We ran DFT-PBE on monoclinic CuTi (space group #12) and found that its magnetic moment is 0.2 μB/atom.
When SrRuO3 (space group I4/mcm) is calculated with SCAN, the magnetic moment is 0.4 μB/atom. Measurements on SrRuO3 (Pnma) find a saturation moment per atom of 0.32 μB.
We ran DFT-PBE on cubic double perovskite CoMnLa$_2$O$_6$ (remark: doubtful) and found that its magnetic moment is 0.6 μB/atom. Experimentally, CoMnLa2O6 (P21/c) has a saturation moment per atom of 0.568 μB (powder, 5 K, vibrating-sample magnetometry at 5 T).
When monoclinic FeMnB$_8$ (space group #10) is calculated with DFT-r2SCAN, the magnetic moment is 0.1 μB/atom.
We ran HSEsol on alpha-MnS (space group #225) (6 GPa) (remark: not the ground state; doubtful) and found that its magnetic moment is 2.5 μB/atom.
When bcc Fe (space group #229) is calculated with PW91, the magnetic moment is 2.2 μB/atom. When it is measured, the saturation moment per atom is 2.2 μB (bcc).
We ran AM05 on FeCo3 (space group P4/mmm) (+2% biaxial strain in the (100) plane, other dimensions held) and found that its magnetic moment is 1.9 μB/atom.
When rhombohedral Ga$_7$V$_2$Cs$_4$ (space group #166) is calculated with DFT-PBE, the magnetic moment is 0.5 μB/atom.
We ran DFT-r2SCAN on tetragonal NiCoRu (space group #107) (remark: doubtful) and found that its magnetic moment is 0.9 μB/atom.
We ran DFT-r2SCAN on cubic SnNiAg$_2$ (space group #225) (using the Cu$_2$NiSn cell parameters) and found that its magnetic moment is 0.0 μB/atom.
We ran DFT-PBEsol on cubic Mn$_2$Y$_2$O$_7$ (space group #227) ((110)-plane biaxial strain: +2%) and found that its magnetic moment is 0.5 μB/atom. In experiments on unstrained Mn2Y2O7 (Fd-3m), the saturation moment per atom is 0.4818 μB (powder, 5 K, magnetization versus field).
When monoclinic NiCoFe$_4$ (space group #6) (+6.75% shear, axes [100] and [010]) is calculated with DFT-PBEsol, the magnetic moment is 2.0 μB/atom.
When orthorhombic Cr$_2$Ba$_4$O$_7$ (space group #64) is calculated with PBE+U, the magnetic moment is 0.0 μB/atom.
We ran PBE+U on rhombohedral Cr$_3$MgLi$_2$O$_8$ (space group #166) and found that its magnetic moment is 0.4 μB/atom.
When L12-ordered PtFe$_3$ is calculated with r2SCAN+rVV10, the magnetic moment is 2.3 μB/atom. In experiments on Fe0.75Pt0.25 (alloy, Fm-3m), the saturation moment per atom is 2.2 μB (magnetization).
When tetragonal FeOF (space group #84) is calculated with PBE+U, the magnetic moment is 0.0 μB/atom.
We ran DFT-PBE on orthorhombic PtPd$_2$Fe (space group #69) (in the ferromagnetic phase) and found that its magnetic moment is 1.0 μB/atom.
When In2V2O3S3 (space group C2) is calculated with vdW-DF-C09, the magnetic moment is 0.4 μB/atom.
When orthorhombic CoRuMoW (space group #47) (using the NbMoRuCo cell parameters) is calculated with TPSS, the magnetic moment is 0.0 μB/atom.
We ran PBE+D3(BJ) on NbReS4 (space group P-6m2) and found that its magnetic moment is 0.0 μB/atom.
We ran DFT-r2SCAN on tetragonal PdCoFe$_2$ (space group #123) (-4.5% equibiaxial strain in (001), other strain components zero) and found that its magnetic moment is 2.0 μB/atom.
When rhombohedral Mn$_3$Mg$_2$LiO$_8$ (space group #160) is calculated with DFT-PBEsol, the magnetic moment is 0.6 μB/atom.
We ran DFT-PBEsol on HfTi2VO8 (space group P2) (+1.6% biaxial strain in the (010) plane) and found that its magnetic moment is 0.1 μB/atom.
When orthorhombic Co$_2$PdPt (space group #47) is calculated with DFT-PBE, the magnetic moment is 1.1 μB/atom.